Simulation summary

C2PtRb2 in P-3m1, trigonal, +3% biaxial strain in the (0001) plane, other dimensions held | PBEsol | mean nearest-neighbour (NN) spacing 2.194 angstrom | shortest Pt nearest-neighbour distance 1.955 angstrom | first-shell Pt bond distance (max.) 1.955 angstrom
berndtite (tin(IV) sulfide) in P-3m1, trigonal | PBE+D3(BJ) | C33 29.77 GPa | C44 11.26 GPa | Poisson's ratio (Voigt–Reuss–Hill average) 0.234; vs lab value: C33 39 GPa (2H (also labelled 1T), trigonal berndtite, single crystal, 295 K, rho*v_L^2 from time-domain Brillouin scattering velocity)
2H-SiC in P63mc | PBE+D3(BJ) | theoretical Eg (direct) 3.954 eV; vs lab value: SiC (3C, F-43m): smallest direct gap 6.0 eV (298 K)
WTaGe2Si2 in P4mm | r2SCAN | lowest optical phonon frequency at Γ (imaginary shown as negative) 129.4 cm⁻¹
half-Heusler NiSiTi, +1.2% uniaxial strain along [001] | HSE06 | theoretical Eg (direct) 1.743 eV
beryllium carbide (Be2C) in Fm-3m, cubic, -0.8% biaxial strain in the (001) plane | PBEsol | crystallographic density Dx 2.531 g/cm^3 | mean nearest-neighbour (NN) spacing 1.857 angstrom | shortest C nearest-neighbour distance 1.857 angstrom | first-shell C bond distance (max.) 1.857 angstrom | (001) out-of-plane strain 0.056 %; vs lab value: unstrained Be2C (Fm-3m): density 2.44 g/cm³ (X-ray)
AlB2-type molybdenum diboride | PBEsol | Debye temperature from elastic constants 759.0 K; vs lab value: MoB2 (phase not stated): Debye temperature 534 K (calorimetric, low temperature, acoustic modes only convention, low-temperature heat capacity)
hexagonal potassium antimonide | PBE+D3 | average volume per atom 43.5 Å³ per atom; vs lab value: volume 42.02 Å³/atom (diffraction)
Mo2TaW in Fm-3m, cubic | PBEsol | bulk modulus B 276 GPa
2H-copper scandium oxide | PET-OMAD-S (machine-learned potential) | bulk modulus B 143 GPa
rocksalt strontium telluride, at 1 GPa | HSE06@PBE | theoretical band gap 2.33 eV; vs lab value: SrTe (Fm-3m) at ambient pressure: smallest direct gap 3.6 eV (optical spectroscopy)
zinc germanium nitride (ZnGeN2) in R-3m, rhombohedral, -3.6% biaxial strain in the (0001) plane | PET-MAD-S 1.6+D3(BJ) (machine-learned potential) | strain energy per atom 48.12 meV per atom | mean biaxial stress (tension positive) -24.61 GPa